Simulation summary

| crystal | symmetry | system | expt. | functional | remark | result |
|---|---|---|---|---|---|---|
| SnNiRe | F-43m, no. 216 | on the lattice of MnNiSn | - | PET-OMat-S (machine-learned potential) | - | vL (polycrystal) 4.259 km/s; vt (polycrystal) 1.911 km/s; θD^el 249.5 K |
| Sn4Se3Te | - | 2D sheet | - | DFT (LDA) | - | valence band maximum below the vacuum level 4.63 eV |
| body-centered cubic wolfram | - | -0.5% uniaxial strain along [110] | - | HSEsol | - | D(E) averaged from about 0.2 eV below to about 0.2 eV above EF 0.291 states/eV per atom; mean Fermi velocity ⟨vF⟩ 10.16 10⁵ m/s |
| Pb4SSe2Te | Fmmm, no. 69 | - | - | DFT-r2SCAN | - | optical absorption threshold at 10 per micron 1.661 eV; 589 nm reflectivity 53.37 %; refractive index at 589 nm 5.756; refractive index at 193 nm 0.856; extinction coefficient k at 193 nm 1.325 |
| Ga2Cr2SeS5 | Cm, no. 8 | no spin | - | DFT (LDA) | - | V/N 16.8 Å3/atom |
| aluminium sulphide | Pna21, no. 33 | - | - | DFT-r2SCAN | - | V/N 18.3 Å3/atom |
| potassium ytterbium selenide | P63/mmc, no. 194 | - | - | DFT-HSE06 | 4f levels left out | calculated direct band gap 3.720 eV; harmonic average of the effective mass of holes over crystal directions 0.483 m₀ |
| LuLiO2 | I41/amd, no. 141 | -0.75% biaxial strain in the (110) plane | - | TASK | - | conduction-band effective mass 0.63 m₀ |
| SrV10O15 | Cmce | +3% uniaxial strain along [010] | - | GAM | doubtful | strain-induced change in total energy -9.883 meV per atom; uniaxial stress (tension positive) 2.828 GPa |
| In2Ce | Cmmm, no. 65 | - | - | GAM | - | magnetic moment per atom 0.00 μB/atom |
| Al2IrCoBe8 | P-4m2, no. 115 | at 1.5 GPa | - | DFT-PBEsol | - | optical absorption threshold at 10 per micron 1.056 eV; 589 nm reflectivity 49.36 %; refractive index at 589 nm 4.619; extinction coefficient k at 589 nm 2.216; refractive index at 193 nm 2.011; extinction coefficient k at 193 nm 2.664 |
| Zr6TiY | P-6m2, no. 187 | - | - | MACE-MPA-0 (machine-learned potential) | - | lowest zone-center optical phonon frequency (negative if imaginary) 56.05 cm⁻¹ |
| Zn4SSe3 | Amm2, no. 38 | -0.5% uniaxial strain along [010] | - | LMBJ | - | harmonic average of the effective mass of holes over crystal directions 0.432 m₀ |
| Pt3Zn3Rh2 | C222, no. 21 | - | - | DFT-PBEsol | - | K0 217 GPa |
| HgZn4Te5 | R3m | +1% uniaxial strain along [0001] | - | WC | - | harmonic average of the effective mass of holes over crystal directions 0.164 m₀ |
| MoLa6O12 | R-3, no. 148 | - | - | PET-OMat-S (machine-learned potential) | without LO-TO splitting | ω_max(Γ) 667 cm⁻¹ |
| Hf2SnS4Se2 | P3m1 | at 2 GPa | - | r2SCAN+rVV10 | - | conduction-band effective mass 0.48 m₀ |
| SrSiS3 | Pm-3m, no. 221 | - | - | SCAN | doubtful: it includes the strain energy of another functional's geometry | enthalpy of formation -1.07 eV per atom |
| ZnBeTe2 | Pm, no. 6 | Pm order with 50% unlike pairs | - | DFT-PBEsol | - | enthalpy of formation -0.36 eV per atom |
| Mn7Fe | Fm-3m | - | - | DFT-r2SCAN | - | D(E) averaged from about 0.2 eV below to about 0.2 eV above EF 1.318 states/eV per atom; Hill shear modulus 153.5 GPa; polycrystalline Young's modulus (Hill) 392.0 GPa; single-crystal elastic constant C11 421.5 GPa; single-crystal elastic constant C12 228.3 GPa; single-crystal elastic constant C44 209.4 GPa |
| copper(I) chromite | P63/mmc, no. 194 | +0.75% biaxial strain in the (0001) plane | unstrained CuCrO2 (P63/mmc): volume = 10.92 Å³/atom (diffraction) | MACE-MPA-0 (machine-learned potential) | - | V/N 11.6 Å3/atom |
| HfSnK2Se4 | P-1, no. 2 | - | - | PET-OMat-S (machine-learned potential) | - | vt (polycrystal) 1.941 km/s; θD^el 210.8 K |
| Ga4Al2PSb5 | P3m1 | - | - | vdW-DF2 | - | single-crystal elastic constant C44 20.99 GPa; polycrystalline Poisson's ratio ν (Hill average) 0.231; Vickers hardness predicted by an empirical model 3.822 GPa; vL (polycrystal) 4.068 km/s; vt (polycrystal) 2.406 km/s; θD^el 253.2 K |
| RhCoF6 | R-3, no. 148 | - | - | DFT-PBEsol | - | V/N 11.9 Å3/atom |
| PtPdLu4N4 | Cmmm, no. 65 | - | - | DFT-PBEsol | - | V/N 13.7 Å3/atom |
| Al3PtNb2 | P63/mmc, no. 194 | - | - | SevenNet-l3i5 (machine-learned potential) | without LO-TO splitting | ω_max(Γ) 548 cm⁻¹ |
| Ge5S2SeTe2 | C2/m | - | - | PET-OMat-S (machine-learned potential) | - | V/N 23.4 Å3/atom |
| Mg2Pb3Se5 | R-3m, no. 166 | - | - | DFT-r2SCAN | - | V/N 25.8 Å3/atom |
| Pb2Ag2LaCa | P-3m1, no. 164 | - | - | HISS | - | D(E) averaged from about 0.2 eV below to about 0.2 eV above EF 0.316 states/eV per atom |
| Pb4Sn3S7 | Imm2 | -4.5% uniaxial strain along [100], other dimensions held | - | DFT-r2SCAN | - | strain-induced change in total energy 16.77 meV per atom; uniaxial stress (tension positive) -4.794 GPa |
| In2O2ClBr | Pmm2, no. 25 | - | - | HSE06+D3 | - | calculated direct band gap 3.574 eV |
| HfCaSiGeO7 | P1, no. 1 | - | - | MACE-MPA-0+D3(BJ) (machine-learned potential) | - | K0 135 GPa |